At the MACE-MPA-0 (machine-learned potential) level, tetragonal CsBiNb₂O₇ [P4/mmm] shows a Voigt–Reuss–Hill shear modulus of 34.97 GPa, an aggregate Young's modulus Y (VRH) of 90.93 GPa, a single-crystal elastic constant C11 of 195.8 GPa, a single-crystal elastic constant C12 of 17.00 GPa, a single-crystal elastic constant C13 of 46.05 GPa and a single-crystal elastic constant C33 of 95.77 GPa.
According to r2SCAN, L21 NbFe₂Al has a Voigt–Reuss–Hill shear modulus of 145.7 GPa, an aggregate Young's modulus Y (VRH) of 360.4 GPa, a single-crystal elastic constant C11 of 420.1 GPa, a single-crystal elastic constant C12 of 131.8 GPa and a single-crystal elastic constant C44 of 146.8 GPa.
According to PBE, orthorhombic In₃BN₄ [Cmc2₁] has a Voigt–Reuss–Hill shear modulus of 64.83 GPa, an aggregate Young's modulus Y (VRH) of 169.2 GPa, a polycrystalline Poisson's ratio ν (Hill average) of 0.305, a longitudinal sound velocity vl (polycrystalline) of 5.865 km/s and a vt (polycrystal) of 3.107 km/s.
According to PET-OMat-S (machine-learned potential), hexagonal TiNiSi [P-62m] has a Voigt–Reuss–Hill shear modulus of 87.25 GPa, an aggregate Young's modulus Y (VRH) of 222.7 GPa, a single-crystal elastic constant C11 of 265.8 GPa, a single-crystal elastic constant C12 of 96.96 GPa, a single-crystal elastic constant C13 of 133.4 GPa and a single-crystal elastic constant C33 of 233.3 GPa.
At the r2SCAN level, rutile HfO₂ [P4₂/mnm] shows a Voigt–Reuss–Hill shear modulus of 108.6 GPa, an aggregate Young's modulus Y (VRH) of 281.0 GPa, a single-crystal elastic constant C11 of 284.8 GPa, a single-crystal elastic constant C13 of 153.8 GPa and a single-crystal elastic constant C33 of 488.1 GPa. Experiment gives HfO2 (P21/c) a shear modulus of 109.2 GPa (powder, sonic resonance at room temperature) and a Young's modulus of 283.6 GPa (powder, sonic resonance at room temperature).
According to MACE-MPA-0 (machine-learned potential), hexagonal Pd₂Ni₂GeSi [P-6m2] has a Voigt–Reuss–Hill shear modulus of 44.43 GPa, an aggregate Young's modulus Y (VRH) of 122.5 GPa, a single-crystal elastic constant C11 of 251.7 GPa, a single-crystal elastic constant C12 of 176.5 GPa, a single-crystal elastic constant C13 of 120.7 GPa and a single-crystal elastic constant C33 of 204.8 GPa.
According to PET-OMAD-S+D3(BJ) (machine-learned potential), rhombohedral Li₂AsBiO₆ [R3] has a Voigt–Reuss–Hill shear modulus of 38.57 GPa, an aggregate Young's modulus Y (VRH) of 100.0 GPa, a single-crystal elastic constant C11 of 224.1 GPa, a single-crystal elastic constant C12 of 95.62 GPa, a single-crystal elastic constant C13 of 19.70 GPa and a single-crystal elastic constant C33 of 105.2 GPa.
According to PET-OMat-S (machine-learned potential), rhombohedral CrSnO₃ [R3] (remark: not the ground state) has a Voigt–Reuss–Hill shear modulus of 66.34 GPa, an aggregate Young's modulus Y (VRH) of 172.4 GPa, a polycrystalline Poisson's ratio ν (Hill average) of 0.300, a longitudinal sound velocity vl (polycrystalline) of 6.217 km/s, a vt (polycrystal) of 3.325 km/s and a Debye temperature from elastic wave velocities of 481.6 K.
According to r²SCAN+rVV10, calcite-type InBO₃ has a Voigt–Reuss–Hill shear modulus of 78.17 GPa, an aggregate Young's modulus Y (VRH) of 204.8 GPa, a single-crystal elastic constant C11 of 344.6 GPa, a single-crystal elastic constant C12 of 148.5 GPa and a single-crystal elastic constant C13 of 124.0 GPa.
According to PET-MAD-S 1.6 (machine-learned potential), Au2Bi [Fd-3m] has a Voigt–Reuss–Hill shear modulus of 18.28 GPa, an aggregate Young's modulus Y (VRH) of 52.07 GPa, a single-crystal elastic constant C11 of 133.4 GPa, a single-crystal elastic constant C12 of 104.9 GPa, a single-crystal elastic constant C44 of 21.59 GPa and a polycrystalline Poisson's ratio ν (Hill average) of 0.424.
At the SevenNet-l3i5+D3(BJ) (machine-learned potential) level, rhombohedral Mg₂SbI [R3m] shows a Voigt–Reuss–Hill shear modulus of 8.41 GPa, an aggregate Young's modulus Y (VRH) of 23.01 GPa, a single-crystal elastic constant C11 of 45.59 GPa, a single-crystal elastic constant C12 of 30.71 GPa, a single-crystal elastic constant C13 of 16.45 GPa and a single-crystal elastic constant C33 of 46.67 GPa.
According to r2SCAN, orthorhombic In₂GaSb₃ [Imm2] has a Voigt–Reuss–Hill shear modulus of 25.44 GPa, an aggregate Young's modulus Y (VRH) of 64.42 GPa, a polycrystalline Poisson's ratio ν (Hill average) of 0.266, a Vickers hardness predicted by an empirical model of 3.841 GPa, a longitudinal sound velocity vl (polycrystalline) of 3.784 km/s and a vt (polycrystal) of 2.136 km/s.
At the WC level, Sc3TiN4 [Pm-3m] shows a Voigt–Reuss–Hill shear modulus of 184.2 GPa, an aggregate Young's modulus Y (VRH) of 437.2 GPa, a single-crystal elastic constant C11 of 482.1 GPa, a single-crystal elastic constant C12 of 107.6 GPa and a single-crystal elastic constant C44 of 182.2 GPa.
According to SevenNet-l3i5 (machine-learned potential), cubic Ru₂AsSi [Fm-3m] has a Voigt–Reuss–Hill shear modulus of 16.75 GPa, an aggregate Young's modulus Y (VRH) of 48.98 GPa, a single-crystal elastic constant C11 of 258.7 GPa, a single-crystal elastic constant C12 of 190.6 GPa, a single-crystal elastic constant C44 of 9.96 GPa and a polycrystalline Poisson's ratio ν (Hill average) of 0.462.
At the PBEsol level, SC16 AlAs shows a Voigt–Reuss–Hill shear modulus of 42.36 GPa, an aggregate Young's modulus Y (VRH) of 106.2 GPa, a single-crystal elastic constant C11 of 125.0 GPa, a single-crystal elastic constant C12 of 45.17 GPa and a single-crystal elastic constant C44 of 44.07 GPa. Measurements on AlAs (F-43m) find a shear modulus of 42.4 GPa and a Young's modulus of 116 GPa.
At the MACE-MPA-0 (machine-learned potential) level, AsS [Fm-3m] shows a Voigt–Reuss–Hill shear modulus of 19.66 GPa, an aggregate Young's modulus Y (VRH) of 54.25 GPa, a single-crystal elastic constant C11 of 179.7 GPa, a single-crystal elastic constant C12 of 23.12 GPa, a single-crystal elastic constant C44 of 3.60 GPa and a polycrystalline Poisson's ratio ν (Hill average) of 0.380.